{"formula": "half-Heusler yttrium platinum antimonide", "case": "based on the r2SCAN crystal structure", "xc": "PBE0", "calculated band gap Eg [eV]": 1.38, "observed": "band gap 0.16 eV (high-temperature resistivity)"}
{"formula": "c-boron nitride", "xc": "PBEsol", "calculated band gap Eg [eV]": 4.30, "observed": "band gap 6.0 eV (cubic)"}
{"formula": "beta-uranium trioxide", "xc": "r2SCAN+D3", "calculated minimum direct band gap [eV]": 1.72, "observed": "band gap 2.17 eV (experimental value quoted from Idriss)"}
{"formula": "α-tin", "sg": "Fd-3m, cubic", "xc": "r2SCAN+D3", "remark": "the same as without the splitting, since it has no polar mode", "highest Γ-point phonon frequency including LO-TO splitting [1/cm]": 192, "observed": "zone-centre LO phonon 197 cm⁻¹ (α-Sn, diamond structure, degenerate with TO)"}
{"formula": "1T-zirconium disulfide", "sg": "P-3m1, trigonal", "xc": "LDA", "volume per atom [Å^3/atom]": 21.1}
{"formula": "B1 rubidium fluoride", "xc": "PBE0", "static relative permittivity": 7.0, "observed": "static permittivity 6.5 (NaCl structure, 300 K, 500 Hz to 20 MHz)"}
{"formula": "YNiAl", "sg": "P-62m", "xc": "LDA", "volume per atom [Å^3/atom]": 17.1}
{"formula": "hexagonal GaMnPt", "sg": "P63/mmc, hexagonal", "xc": "PBEsol", "remark": "in its own antiferromagnetic order", "net magnetic moment μ [μB per atom]": 0.00, "observed": "saturation moment per atom 1.1 μB (single crystal, 2 K, SQUID-VSM magnetometry)"}
{"formula": "MoPt2-type Pt2V", "sg": "Immm, orthorhombic", "xc": "r²SCAN", "spin contribution to the V magnetic moment [Bohr magnetons]": 1.10}
{"formula": "orthorhombic EuGeS4Zn", "sg": "Fddd, orthorhombic", "xc": "LDA", "enthalpy of formation [eV/atom]": -1.02}
{"formula": "trigonal rubidium hexafluorozirconate", "sg": "P-3m1, trigonal", "xc": "B3LYP", "remark": "without LO-TO splitting", "ω_max(Γ) [1/cm]": 569}
{"formula": "triclinic FeGeH6O6", "sg": "P1, triclinic", "xc": "PBE", "net magnetic moment μ [μB per atom]": 0.29}
{"formula": "cubic yttrium hexaboride", "sg": "Pm-3m, cubic", "xc": "HSEsol", "shear modulus (isotropic average) [GPa]": 82.7, "Young's modulus (isotropic average) [GPa]": 216, "isotropic Poisson's ratio": 0.305, "single-crystal elastic constant C11 [GPa]": 496, "single-crystal elastic constant C12 [GPa]": 28.9, "single-crystal elastic constant C13 [GPa]": 28.9, "observed": "Young's modulus 383 GPa"}
{"formula": "aluminum arsenide", "xc": "BLYP", "enthalpy of formation [eV/atom]": -0.69, "observed": "formation enthalpy -29 kcal/mol"}
{"formula": "Th3P4-type La3Se4", "xc": "BLYP", "enthalpy of formation [eV/atom]": -2.01, "observed": "formation enthalpy -1340 kJ/mol, or -1.984 eV/atom (298 K)"}
{"formula": "herzenbergite (tin monosulfide)", "xc": "r2SCANh", "Debye characteristic temperature [K]": 216, "observed": "Debye temperature 270 K (orthorhombic, 80 K)"}
{"formula": "monoclinic Na6OS8Si3", "sg": "P21/c, monoclinic", "xc": "r2SCAN+rVV10", "atomization energy per atom [eV/atom]": 4.08}
{"formula": "alpha-bismuth oxide", "xc": "PBE", "calculated minimum direct band gap [eV]": 2.51, "observed": "Bi2O3 (β, tetragonal, P-421c): band gap 2.58 eV"}
{"formula": "rutile TiO2", "sg": "P42/mnm", "xc": "BLYP", "electronic part of the relative permittivity (εel)": 7.88, "observed": "electronic permittivity 7.33 (rutile, low temperature)"}
{"formula": "trigonal palladium thiophosphate", "sg": "P-3m1, trigonal", "xc": "r2SCANh", "volume per atom [Å^3/atom]": 24.2, "observed": "volume 22.54 Å³/atom (diffraction)"}
{"formula": "P-phase sodium niobate", "xc": "BLYP", "volume per atom [Å^3/atom]": 12.6, "observed": "volume 11.89 Å³/atom (diffraction)"}
{"formula": "tetragonal Hf3Si2", "sg": "P4/mbm, tetragonal", "xc": "LDA", "lattice constant a [Å]": 6.924, "unit-cell edge length c [Å]": 3.568, "observed": "a = 6.988, c = 3.675 Å (X-ray diffraction)"}
{"formula": "Ho-211 (BaCuHo2O5)", "xc": "PBE0", "volume per atom [Å^3/atom]": 13.5, "observed": "volume 13.67 Å³/atom (diffraction)"}
{"formula": "monoclinic sodium trititanate", "sg": "P21/m, monoclinic", "xc": "revPBE+D3", "remark": "the highest polar mode's", "TO phonon wavenumber at the Brillouin zone centre [1/cm]": 896}
{"formula": "BaMn2As2", "sg": "I4/mmm", "xc": "r2SCAN+rVV10", "spin contribution to the Mn magnetic moment [Bohr magnetons]": 3.90, "observed": "ordered moment 3.88 μB (tetragonal ThCr2Si2-type, for Mn, 10 K, neutron powder diffraction)"}
{"formula": "Heusler GaNi2V", "xc": "optB88-vdW", "net magnetic moment μ [μB per atom]": 0.00}
{"formula": "orthorhombic yttrium orthoferrite", "sg": "Pnma, orthorhombic", "xc": "HSE06+D3", "electronic part of the relative permittivity (εel)": 4.97}
{"formula": "rock-salt YbSe", "sg": "Fm-3m", "xc": "HSEsol", "calculated minimum direct band gap [eV]": 1.27}
{"formula": "CaWO4", "sg": "I41/a", "xc": "PBE", "remark": "of the electrons alone, at long wavelengths", "refractive index": 1.93, "refractive index anisotropy (Δn)": 0.0142, "observed": "refractive index 1.918 (scheelite, at 589 nm), size of the birefringence 0.017 (scheelite, at 589 nm)"}
{"formula": "CrB-type yttrium monosilicide", "sg": "Cmcm, orthorhombic", "xc": "RPBE", "enthalpy of formation [eV/atom]": -0.83, "observed": "formation enthalpy -135 kJ/mol, or -0.698 eV/atom (298 K)"}
{"formula": "monoclinic nickel diphosphide", "xc": "OFR2", "enthalpy of formation [eV/atom]": -0.40, "observed": "formation enthalpy -129.3 kJ/mol (298 K, relative to white phosphorus)"}
{"formula": "scheelite lithium lutetium fluoride", "xc": "PBEsol", "bulk modulus B0 [GPa]": 89, "observed": "bulk modulus 85 GPa (scheelite, 298 K, Birch-Murnaghan fit, synchrotron powder XRD)"}